1. rhombohedral molybdenum trichloride (R3̄c): PBEsol (remark: not the ground state; without LO-TO splitting) highest optical phonon frequency at Γ 322 cm-1
2. BiSAt (P21/m): HSE06+D3(BJ) (remark: without LO-TO splitting) highest optical phonon frequency at Γ 258 cm-1
3. triclinic SnPb₂O₄ (P1), under biaxial strain of +4.5% in the (001) plane: r2SCAN+rVV10 (remark: without LO-TO splitting) highest optical phonon frequency at Γ 631 cm-1
4. tetragonal Na₂InAlSe₄ (I4̄): PBEsol (remark: without LO-TO splitting) highest optical phonon frequency at Γ 363 cm-1
5. rhombohedral CuAlF₆ (R3̄): SevenNet-0 (machine-learned potential) (remark: without LO-TO splitting) highest optical phonon frequency at Γ 573 cm-1
6. InGa3P3Sb (P3m1), +1.6% biaxial strain in the (11-20) plane: PET-OMat-S (machine-learned potential) (remark: without LO-TO splitting) highest optical phonon frequency at Γ 336 cm-1
7. D019 Fe₃Ga: r2SCAN (remark: without LO-TO splitting) highest optical phonon frequency at Γ 306 cm-1
8. L10 AuCu (P4/mmm), -0.8% uniaxial strain along [001]: PBEsol (remark: without LO-TO splitting) highest optical phonon frequency at Γ 204 cm-1
9. orthorhombic Y₂Ir₂In (Immm): HSE06 (remark: without LO-TO splitting) highest optical phonon frequency at Γ 196 cm-1
10. tetragonal MgZn₄Se₅ (I4̄m2), -4.5% (001) biaxial strain, out-of-plane dimension fixed: PBEsol (remark: without LO-TO splitting) highest optical phonon frequency at Γ 380 cm-1
11. monoclinic copper aluminum ditelluride (Pm), at 0.5 gigapascals: HSE06+D3(BJ) (remark: doubtful; without LO-TO splitting) highest optical phonon frequency at Γ 367 cm-1
12. SnS2 (Fd-3m), +1.8% shear strain between [001] and [110]: r2SCAN (remark: without LO-TO splitting) highest optical phonon frequency at Γ 323 cm-1; vs lab value: unstrained SnS2 (P-3m1): highest zone-centre phonon = 339 cm⁻¹ (single crystal, room-temperature far-infrared reflectivity)
13. orthorhombic Ag₂SnTe₃ (Imm2): PBEsol (remark: without LO-TO splitting) highest optical phonon frequency at Γ 184 cm-1
14. tetragonal Mn₂OSe (I4̄2d), using the Cd₂OSe cell parameters: PET-OMat-S (machine-learned potential) (remark: without LO-TO splitting) highest optical phonon frequency at Γ 320 cm-1
15. FeSi (Pm-3m), +1% biaxial strain in the (111) plane: PET-MAD-S 1.6 (machine-learned potential) (remark: without LO-TO splitting) highest optical phonon frequency at Γ 357 cm-1; vs lab value: unstrained FeSi (cubic, P213): highest zone-centre phonon = 466 cm⁻¹ (single crystal, 20 K, infrared reflectivity with Kramers-Kronig analysis)
16. triclinic Ti₂Sn₂Te₃SSe₄ (P1), sheared by +1.2% between the [010] and [001] axes: PBEsol (remark: without LO-TO splitting) highest optical phonon frequency at Γ 408 cm-1